[r²SCAN] Ti₂VN₃ (space group #12): volume per atom = 9.3 A^3/atom
[r²SCAN] Pd₄Al (space group #87), (110) face: E_surf = 1.73 J m-2
[r²SCAN] Pb₅Ir₃O₁₄ (space group #166), (0001) face: E_surf = 0.84 J m-2
[r²SCAN] Y₃Ga₃V₂O₁₂ (space group #230), neutral Ga-site vacancy: vacancy-induced change in total magnetic moment = -3 Bohr magnetons
[RPA, on RPBE's structures] Ni₇Si (space group #225), (111) face, sites: 1: carbon adsorption energy in the random phase approximation = 2.18 eV
[HSE06 with spin-orbit coupling where it matters, at 300 K] Mg₂Al₂GeTe₃ (space group #4), carriers: holes: m*_DOS,h (HSE06) = 1.59 m₀
[a Pourbaix diagram (r2SCAN, with tabulated energies of ions and oxides)] Ca2Pd2Sb (space group Immm), pH: 7: aqueous decomposition free energy ΔG_pbx at 0 V and pH 7 = 1.45 eV per atom, mole fraction of constituent elements other than O and H leached or evolved as gas at 0 V, pH 7 = 40 %, PBR based on oxygen-containing solid products (pH 7, 0 V) = 0.0
[r2SCAN+rVV10] InHf₂AsTe₂ (space group #164): E_form = -0.81 eV per atom
[HSE] Sn₆SiO₈ (space group #186): total magnetic moment per atom = 0.00 μ_B/atom
[r²SCAN] TlAg₃Al₄O₁₂ (space group #204): E_form = -1.76 eV per atom
[r²SCAN] Mg₂Ti₃N₂ (space group #166): total magnetic moment per atom = 0.00 μ_B/atom
[r²SCAN] GdRu₂Si (space group #63): root-mean-square Fermi speed ⟨v_F²⟩^(1/2) = 3.56 10⁵ m/s, a-axis plasma energy ħω_p = 2.19 eV, ħω_p,b = 3.38 eV, ωp,c = 3.14 eV
[r²SCAN] antiperovskite Ca3SnO (space group Pm-3m), (110) surface (remark: may be polar): E_surf = 1.41 J m-2
[r2SCAN+rVV10] K₂Y₅Bi₄Se₂ (space group #166): E_form = -1.31 eV per atom
[HSE] InAl₂N₃ (space group #9): computed bandgap energy = 3.23 eV
[HSE] Na₆O₂IBr (space group #225): computed bandgap energy = 3.53 eV
[r²SCAN] Al₈B₄C₃ (space group #167), (0001) face (remark: may be polar): E_surf = 1.85 J m-2
[r²SCAN] Ni₂Cu₅Sn₄Sb₄ (space group #164): volume per atom = 19.2 A^3/atom
[r2SCAN+rVV10] NiRhBi₄ (space group #14), (010) face, treated as non-magnetic: work function Φ = 4.33 eV
[r2SCAN+rVV10] Cd₄SeS₃ (space group #31): ρ_calc = 5.02 g/cm3, formation energy with respect to competing phases = 2 meV per atom, E_coh = 2.93 eV per atom
[DD-r2SCANH with spin-orbit coupling] 3R-MoS₂: DD-r²SCANH direct–fundamental gap difference Eg,dir − Eg = 0.69 eV
[HSEsol] Li8Sn11OsBr32 (space group C2/m): volume per atom = 30.7 A^3/atom
[r²SCAN] AgAl16O24 (space group C2/m): total magnetic moment per atom = 0.00 μ_B/atom
[HSE06+D3] BAs (space group P63mc): E_form = -0.14 eV per atom